Computed values

MACE-MPA-0 (machine-learned potential) run on hexagonal Sc6PtSe2 (P-62m, No. 189) (remark: without LO-TO splitting) finished: highest optical phonon frequency at Γ = 221 1/cm
r²SCAN run on rhombohedral MgRh2Bi4 (10-11) surface (R-3m, No. 166), film thickness 11.6 Å finished: work function Φ = 4.10 eV
optB88-vdW run on monoclinic Zr3Ta4C7 (C2/m, No. 12) finished: DOS near EF (about ±0.4 eV) = 0.274 states/eV per atom
r²SCAN+SOC run on tetragonal TaAl6 (001) surface (I4/mmm, No. 139), film thickness 14.3 Å finished: DOS near EF (about ±0.2 eV) = 0.553 states/eV per atom
r²SCAN run on tetragonal Zr5VRu4 (110) surface (P4/mmm, No. 123), film thickness 9.1 Å (remark: doubtful) finished: work function Φ = 4.22 eV
MS1 run on D03-ordered Fe3Al finished: DOS near EF (about ±0.4 eV) = 0.880 states/eV per atom, near-EF spin polarization = -52.41 %, largest single-site spin moment (m_max) = 2.470 μB [measured: ordered moment = 1.46 μB (D03, for Fe, Fe1 site)]
GGA-PBEsol run on rhombohedral Cr3C2 (0001) surface (R-3c, No. 167), film thickness 9.1 Å finished: DOS near EF (about ±0.2 eV) = 0.839 states/eV per atom
GGA-PBEsol run on orthorhombic YBO2Se (Cmc2_1, No. 36) finished: calculated band gap Eg = 2.29 eV [measured: band gap = 3.45 eV (optical)]
LDA run on monoclinic ScAlNb2O8 (Cm, No. 8), neutral aluminum-on-niobium antisite (5-fold site), 36-atom supercell finished: total magnetic moment per cell = 2.002 μB, largest single-site spin moment (m_max) = 0.595 μB
r²SCAN+rVV10 run on cubic CoNi7 (Fm-3m, No. 225), palladium incorporated on the nickel sublattice (next to 12 Ni), site fraction 1/28 finished: DOS near EF (about ±0.4 eV) = 1.011 states/eV per atom, near-EF spin polarization = -72.24 %, total magnetic moment per cell = 27.63 μB, largest single-site spin moment (m_max) = 1.961 μB
HSE run on M-YTaO4, germanium incorporated on the tantalum sublattice, site fraction 1/4 (remark: doubtful: it includes the strain energy of another functional's geometry) finished: energy of substitution = 7.33 eV
WC run on YRuSn2, (001) film, about 11 Å thick, orientation given in the ordered crystal's axes, with lead in place of the outermost tin finished: DOS near EF (about ±0.2 eV) = 0.628 states/eV per atom
r²SCAN run on SrCaW2O8 (P2) finished: formation energy = -2.83 eV atom⁻¹
r²SCAN+rVV10 run on cubic ZrVMn4 (F-43m, No. 216), neutral vanadium-on-zirconium antisite, 24-atom supercell (remark: doubtful) finished: DOS near EF (about ±0.4 eV) = 0.845 states/eV per atom, near-EF spin polarization = 8.97 %, total magnetic moment per cell = 22.27 μB, largest single-site spin moment (m_max) = 2.621 μB
OFR2 run on orthorhombic ordered Sc3.5Ga1.5N (Cmmm, No. 65) finished: DOS near EF (about ±0.4 eV) = 0.468 states/eV per atom
vdW-DF3-opt2 run on monoclinic Sr2PdGe2 (C2/m, No. 12) finished: DOS near EF (about ±0.2 eV) = 0.553 states/eV per atom
GGA-PBEsol run on BaAgBi (P-6m2), (11-20) surface, 4.9 Å film finished: E_surf = 0.65 J/m^2
r²SCAN run on tetragonal Hf4Co2CuRh (P4/mmm, No. 123) finished: unit-cell parameter a = 3.213 angstrom, lattice parameter c = 6.356 angstrom, ρ = 12.63 g cm⁻³, average nearest-neighbor distance ⟨dNN⟩ = 2.762 angstrom, average bond length from Rh to its 14 closest atoms = 2.969 angstrom, average bond length from Cu to its 14 closest atoms = 2.969 angstrom
SOGGA run on tetragonal ScPd5Zn4 (P4/mmm, No. 123) (remark: doubtful: it includes the strain energy of another functional's geometry) finished: formation energy = -0.61 eV atom⁻¹
PET-OMAD-S (machine-learned potential) run on HfRuPdGa (I-4m2) finished: polycrystalline shear modulus in the Voigt-Reuss-Hill approximation = 60.16 GPa, modulus of elasticity (Hill average) = 162.5 GPa, elastic stiffness coefficient c11 = 230.6 GPa, elastic stiffness coefficient c12 = 149.2 GPa, elastic stiffness coefficient c13 = 162.4 GPa, elastic stiffness coefficient c33 = 224.8 GPa
MACE-MPA-0 (machine-learned potential) run on clinopyroxene MgGeO3 (C2/c, No. 15), silicon incorporated on the germanium sublattice, site fraction 1/8 finished: energy of substitution = -3.22 eV
r²SCAN run on hexagonal Hf5Si3 (P6_3/mcm, No. 193), bismuth incorporated on the silicon sublattice, site fraction 1/12 finished: unit-cell parameter a = 7.914 angstrom, lattice parameter c = 5.513 angstrom, average bond length at the dopant site (11 nearest neighbors) = 2.995 angstrom, atomic volume change ΔΩ/Ω0 = 2.139 %
GGA-PBEsol run on orthorhombic TiNbWCo9 (Amm2, No. 38) (remark: doubtful: it relaxed to a cell whose proportions differ from the given one's by over 8%) finished: DOS near EF (about ±0.4 eV) = 1.054 states/eV per atom
MS-PBEl run on hexagonal CoCuSn3 (P6_3mc, No. 186) finished: calculated band gap Eg = 0.00 eV